Simulation summary

| Crystal | Symmetry | Case | lab value | Functional | Remark | Result |
|---|---|---|---|---|---|---|
| (11-20)-oriented 2H-silicon carbide surface | P6_3mc | 4.6 Å thick hydrogen-passivated film | - | PBE | - | electron affinity (EA) 1.79 eV |
| CuAu-ordered GaInP2 | P-4m2 | - | Ga0.5In0.5P (alloy, F-43m): band gap 1.9 eV (298 K, direct, disordered, lattice-matched to GaAs, spectroscopic ellipsometry) | PBE | - | calculated largest energy gap near the Fermi level 1.022 eV; calculated E_gap (HOMO-LUMO) 1.022 eV |
| Ge3Mo8Si3V2 | C2 | - | - | r²SCAN | - | average distance from V to its 6 nearest neighbors 2.497 Å |
| PbGeC2 | P-4m2 | neutral H interstitial, 32-atom cell | - | PBEsol | doubtful: the moment doesn't fit the electron count, so bands are partly filled on this k-mesh | calculated largest energy gap near the Fermi level 0.278 eV; calculated E_gap (HOMO-LUMO) 0.000 eV |
| Cd2MgZnS3Te | Pm | neutral S interstitial, 32-atom cell | - | PBE+D3 | - | calculated largest energy gap near the Fermi level 0.840 eV; calculated E_gap (HOMO-LUMO) 0.840 eV |
| C2NbTa | R-3m | neutral Va_Nb center, 28-atom supercell, elemental reference states | - | r²SCAN | - | energy of formation 3.86 eV |
| (11-20)-oriented Au2Ge2Te5 surface | P-3m1 | 6.3 Å thin film | - | PBE | - | mean nearest-neighbor separation 2.726 Å; height difference between the highest and lowest nuclei in the film 4.503 Å; minimum nearest-neighbour distance 2.654 Å |
| wurtzite InP | P63mc | - | InP (F-43m): volume 25.03 Å³/atom (diffraction) | PBE | - | average volume per atom 26.4 Å³/atom |
| (0 1 0)-oriented AgTaW3 surface | Cm | 6.8 Å thin film | - | PBEsol | - | work function Φ 4.87 eV |
| Si4TiV | F222 | - | - | PBEsol | - | average volume per atom 13.1 Å³/atom |
| Bi2GeTe4 | R3m | Au_Ge center, site fraction 1/4 | - | rVV10 | - | energy of substitution 0.63 eV |
| (1 0 0)-oriented Cd2SSe surface | Pmn2_1 | 4.2 Å thin film | - | PBEsol | - | E_surf 0.32 J m⁻² |
| (0 0 1)-oriented GeO4Si surface | P2_1 | 21.1 Å thin film | - | PBEsol | - | valence band maximum below the vacuum level 8.08 eV |
| AlBNP | P3m1 | (11-20) surface, 6.3 Å film | - | PBEsol | - | electron affinity (EA) 3.46 eV |
| Mo2N4TaW | P2/m | neutral Va_Ta center, calculated in a cell of 32 atoms | - | MS2 | - | density of electronic states g(E) within roughly 0.4 eV on either side of the Fermi level 0.424 states/eV per atom |
| Ag2CuSn | Pmm2 | - | - | r2SCAN+rVV10+SOC | - | density of electronic states g(E) within roughly 0.4 eV on either side of the Fermi level 0.256 states/eV per atom |
| C5GePb3Si3 | P3m1 | neutral Va_Pb center (site 1 of 3), calculated in a cell of 36 atoms | - | HSE06 | doubtful: the step to a band edge, which was taken from another method's bands, may not hold here | calculated E_gap (HOMO-LUMO) 0.000 eV |
| NaNCO | R3m | (11-20) surface, 3.5 Å film | - | PBE | - | valence band maximum below the vacuum level 6.55 eV |
| nonacobalt octasulfide (Co9S8) | I4/mmm | Mn_Co center (7-fold site), site fraction 1/18 | - | PET-OMat-S (machine-learned potential) | - | energy of substitution -0.16 eV |
| Si3H | - | sheet, with Br for the outermost H | - | LDA | - | electron affinity (EA) 4.75 eV |
| MgAl | Fd-3m | (001) surface, 6.4 Å film | - | PBEsol | doubtful | density of electronic states g(E) within roughly 0.2 eV on either side of the Fermi level 0.547 states/eV per atom |
| zinc selenide (ZnSe) | - | (1 1 0) face, 4.0 Å thin film | surface energy 0.6 J/m² ((110) face, fracture energy, fracture experiments) | PET-OMAD-S (machine-learned potential) | - | E_surf 0.33 J m⁻² |
| Li4PbSe2I2 | P4/mmm | neutral Pb-on-I antisite (8-fold site), 36-atom cell | - | PBEsol | doubtful: the moment doesn't fit the electron count, so bands are partly filled on this k-mesh | calculated largest energy gap near the Fermi level 0.252 eV; calculated E_gap (HOMO-LUMO) 0.000 eV |
| aluminum nitride (AlN) | F-43m | (1 1 0) face, 9.3 Å thin film | AlN (F-43m): smallest direct gap 5.93 eV (film, spectroscopic ellipsometry) | HSE06@PBE | - | calculated lowest direct bandgap 4.164 eV |